Calculated properties

PbSbAsO6 (space group P312, no. 149) | GGA-PBEsol | average ε_∞: 4.570 | static refractive index n(0) averaged over directions: 2.138
CsKH2F4 (space group I422) | DFT-LDA | average ε_∞: 2.056 | static refractive index n(0) averaged over directions: 1.434 | n_e − n_o: -0.011
HfTi3O8 (space group Immm, no. 71) | GGA-PBEsol | average ε_∞: 7.039 | static refractive index n(0) averaged over directions: 2.653
Mg3P2O8 (space group R-3m, no. 166) | GGA-PBEsol | average ε_∞: 3.028 | static refractive index n(0) averaged over directions: 1.740 | n_e − n_o: -0.012 [observed: Mg3P2O8 (farringtonite, P21/c): refractive index = 1.559 (at 589 nm, greatest principal value, natural mineral)]
YBiV2O8 (space group I-4m2, no. 119) | GGA-PBEsol | average ε_∞: 5.082 | static refractive index n(0) averaged over directions: 2.254 | n_e − n_o: 0.282
GaAlB4N6 (space group P3m1, no. 156) | GGA-PBE | average ε_∞: 5.088 | static refractive index n(0) averaged over directions: 2.256
CdMgZn2Te4 (space group Pm, no. 6) | GGA-PBEsol (remark: doubtful) | average ε_∞: 7.935 | static refractive index n(0) averaged over directions: 2.817
GeSn3Si2N8 (space group Pm, no. 6) | GGA-PBEsol | average ε_∞: 5.539 | static refractive index n(0) averaged over directions: 2.354
M'-YTaO4 (space group P2/c) | GGA-PBEsol | average ε_∞: 4.723 | static refractive index n(0) averaged over directions: 2.173
Al4P2AsSb (space group Pmm2, no. 25) | GGA-PBEsol (remark: doubtful) | average ε_∞: 9.653 | static refractive index n(0) averaged over directions: 3.107
Sn2PbMg3Se6 (space group C2/m, no. 12) | GGA-PBE (remark: doubtful) | average ε_∞: 11.75 | static refractive index n(0) averaged over directions: 3.428
cubic SrHfO3 (space group Pm-3m) | GGA-PBEsol | average ε_∞: 4.431 | static refractive index n(0) averaged over directions: 2.105 | n_e − n_o: 0.000
thiogallate-type CdAl2Se4 | r²SCAN | average ε_∞: 5.529 | static refractive index n(0) averaged over directions: 2.351 | n_e − n_o: -0.022
AlInN2 (space group Cm, no. 8) | r²SCAN | average ε_∞: 5.635 | static refractive index n(0) averaged over directions: 2.374
HfZr2TiO8 (space group Pmm2, no. 25) | GGA-PBE | average ε_∞: 6.093
Ba3GeO5 (space group I4/mcm, no. 140) | GGA-PBEsol | average ε_∞: 4.044 | static refractive index n(0) averaged over directions: 2.011 | n_e − n_o: -0.004 [observed: Ba3GeO5 (tetragonal): refractive index = 1.91 (at 589 nm, greatest principal value)]
YInScAlN4 (space group P2/m, no. 10) | GGA-PBE | average ε_∞: 8.537 | static refractive index n(0) averaged over directions: 2.922
Cu3VSe3S (space group R3m, no. 160) | GGA-PBE (remark: doubtful) | average ε_∞: 7.917 | static refractive index n(0) averaged over directions: 2.814
zinc-blende MgO | GGA-PBE | average ε_∞: 3.030 [observed: MgO (Fm-3m): electronic permittivity = 2.95 (square of refractive index)]
MgZnSe2 (space group R-3m, no. 166) | revPBE+D3(BJ) (remark: doubtful) | average ε_∞: 8.821 | static refractive index n(0) averaged over directions: 2.970
LaAlO3 (space group Imma) | GGA-PBEsol | average ε_∞: 4.756 | static refractive index n(0) averaged over directions: 2.181 [observed: LaAlO3 (perovskite, R-3c): electronic permittivity = 4.51 (single crystal, FTIR reflectivity with factorized TO-LO fit); LaAlO3 (phase not stated): refractive index = 4.98 (at 299792 nm, at 1 THz)]
Na4ZnCdS4 (space group I222, no. 23) | GGA-PBEsol | average ε_∞: 4.489 | static refractive index n(0) averaged over directions: 2.119
Si2GeO6 (space group C2, no. 5) | GGA-PBEsol | average ε_∞: 2.676 | static refractive index n(0) averaged over directions: 1.636
chalcopyrite Ga2PAs | GGA-PBEsol (remark: doubtful) | average ε_∞: 12.07 | static refractive index n(0) averaged over directions: 3.474